Simulation summary

| crystal | symmetry | case | lab value | theory | remark | cell volume per atom [Å³ per atom] |
|---|---|---|---|---|---|---|
| MgZrAg | P4/nmm | - | - | r²SCAN | - | 20.4 |
| BiGa2AlN4 | Aem2 | - | - | PBEsol | doubtful: it relaxed to a cell whose proportions differ from the given one's by over 8% | 13.0 |
| ScZrFeGe2 | C2/m | - | - | HSE06 | - | 16.7 |
| In7P2As3Sb2 | R3m | +0.5% uniaxial strain along [0001] | - | PET-OMat-S (machine-learned potential) | - | 30.7 |
| Lu2OIBr | C2/m | - | - | r2SCAN+D3(BJ) | - | 25.8 |
| thortveitite (Sc2Si2O7) | - | under 7.5 GPa | Sc2Si2O7 (C2/m) at ambient pressure: volume = 11.47 Å³/atom (diffraction) | PET-MAD-S 1.6 (machine-learned potential) | - | 11.0 |
| Cu2GeSe3 | Cmc21 | -1% biaxial strain in the (010) plane | unstrained Cu2GeSe3 (Cc): volume = 21.48 Å³/atom (293 K, diffraction) | PBEsol | - | 21.0 |
| CuV2O6 | P-1 | biaxially strained by -1.6% in the (001) plane | - | PBEsol | - | 12.4 |
| β-HgS | F-43m | - | volume = 25.05 Å³/atom (diffraction) | PBEsol | - | 25.5 |
| Hf3Zr2MnGaSb2 | Amm2 | no spin | - | PBEsol | - | 20.2 |
| C8H7NSe2 | P21 | - | - | r2SCAN+D4 | - | 11.9 |
| In3BN4 | P-6m2 | - | - | PBEsol | - | 13.3 |